Computed values

When BaGe$_3$O$_4$ [P-62c] (biaxially strained by +0.8% in the (10-10) plane) is calculated with mBEEF, the computed E$_{gap}$ is 2.7 eV.
We ran DFT-HSE06 on UTcC$_2$ [Pnma] and found that its average volume per atom is 12 Å^3/atom.
When HfSn2GeO8 [Cmmm] is calculated with MS2, the hole eff. mass (directional harmonic avg.) is 1.657 m0.
When Ruddlesden-Popper Ba$_2$ZrO$_4$ is calculated with DFT-PBEsol, the average volume per atom is 17 Å^3/atom. Experiment gives it a volume of 17.16 Å³/atom (diffraction).
When RhIn$_2$ [Fm-3m] is calculated with DFT-PBEsol, the near-Fermi-level density of states (DOS, window half-width ≈ 0.2 eV) is 0.509 states/eV per atom, the mean Fermi speed is 8.560 10⁵ m/s, the Hill shear modulus is 31.93 GPa, the aggregate Young's modulus Y (VRH) is 87.26 GPa, the c$_{11}$ is 151.2 GPa and the c$_{12}$ is 87.67 GPa.
When BaMnOsO$_6$ [P312] (-4.5% biaxial strain in (0001), no Poisson relaxation) is calculated with HSEsol, the largest single-site spin moment (m$_{max}$) is 2.786 μB.
When CrI3 [Pm-3m] is calculated with PBEsol+DMFT, the computed E$_{gap}$ is 0.0 eV. In experiments on CrI3 (phase not stated), the optical gap is 1.3 eV (single crystal, 1.5 K, absorption edge, in saturating magnetic field, optical absorption).
We ran optPBE-vdW on C15 UIr$_2$ (remark: doubtful) and found that its average volume per atom is 18 Å^3/atom. When it is measured, the volume is 17.64 Å³/atom (diffraction).
When ordered GaSb$_{0.25}$As$_{0.75}$ [P6$_3$mc] is calculated with PET-OMat-S (machine-learned potential), the average volume per atom is 25 Å^3/atom.
When Sc$_4$InY$_2$N$_7$ [R-3m] (under 4.5 GPa pressure) is calculated with DFT-r2SCAN, the computed E$_{gap}$ is 0.7 eV.
When RbBaP [F-43m] is calculated with DFT-PBEsol, the average electron effective mass is 0.25 m0.
When MoN (molybdenum mononitride) [P6$_3$/mmc] (shear strain of +3% between the [0001] and [11-20] directions) is calculated with HSE12, the near-Fermi-level density of states (DOS, window half-width ≈ 0.2 eV) is 0.249 states/eV per atom, the ΔE vs. the undeformed cell is 7.785 meV atom⁻¹ and the shearing stress is 8.428 GPa.
When ordered Ta$_{0.3}$Nb$_{0.7}$ [C2/m] is calculated with DFT-PBEsol (remark: without LO-TO splitting), the highest optical phonon frequency at Γ is 207 cm-1.
We ran DFT-r2SCAN on FeGaAl [I4mm] and found that its computed E$_{gap}$ is 0.2 eV.
We ran DFT-HSE06 on Y$_4$Ir$_7$Pb$_6$ [Im-3m] and found that its near-Fermi-level density of states (DOS, window half-width ≈ 0.4 eV) is 0.293 states/eV per atom.
We ran r2SCAN+rVV10 on GeIn$_4$STe$_6$ [P-3m1] and found that its near-Fermi-level density of states (DOS, window half-width ≈ 0.4 eV) is 0.253 states/eV per atom.
When Mn2Co3Ni5 [P4/mmm] (on the lattice of Mn2Pt3Ni5) is calculated with DFT-r2SCAN, the magnetic moment is 1.7 Bohr magnetons per atom.
We ran SevenNet-l3i5+D3(BJ) (machine-learned potential) on Cd$_4$Ga$_6$O$_{12}$S [I-43m] and found that its bulk modulus B is 93 GPa.
We ran DFT-HSE06 on FePb$_2$C$_6$N$_6$ [P-3] and found that its computed minimum direct energy gap is 4.811 eV.
We ran TASK on ordered Mg$_{0.5}$Cd$_{0.25}$Hg$_{0.25}$Te [I-4] (+3% biaxial strain in (001), no Poisson relaxation) and found that its hole eff. mass (directional harmonic avg.) is 0.438 m0.
When ordered Sn$_{0.5}$Si$_{0.375}$Ge$_{0.125}$ [P3m1] (biaxially strained by -1.5% in the (0001) plane) is calculated with DFT-r2SCAN, the ΔE vs. the undeformed cell is 6.121 meV atom⁻¹ and the half-trace of the in-plane stress tensor (compression negative) is -2.365 GPa.
When hexagonal La3MnAlS7 [#173] (spins ferromagnetic) is calculated with vdW-DF, the computed E$_{gap}$ is 0.5 eV.
We ran DFT-r2SCAN on WV$_3$O$_8$ [Cmmm] (biaxially strained by +1% in the (001) plane) and found that its near-Fermi-level density of states (DOS, window half-width ≈ 0.4 eV) is 0.337 states/eV per atom, its DOS spin polarization near E$_F$ is 98.36 %, its largest single-site spin moment (m$_{max}$) is 1.684 μB, its ΔE vs. the undeformed cell is 2.464 meV atom⁻¹ and its half-trace of the in-plane stress tensor (compression negative) is 4.220 GPa.
When CrMg2AuN [#123] is calculated with DFT-PBEsol (remark: not the ground state), the c$_{13}$ is 59.25 GPa, the c$_{33}$ is 291.2 GPa, the c$_{44}$ is 77.10 GPa, the largest single-site spin moment (m$_{max}$) is 2.407 μB, the Poisson's ratio (Hill) is 0.229 and the speed of sound (longitudinal, polycrystalline) is 4.893 km/s.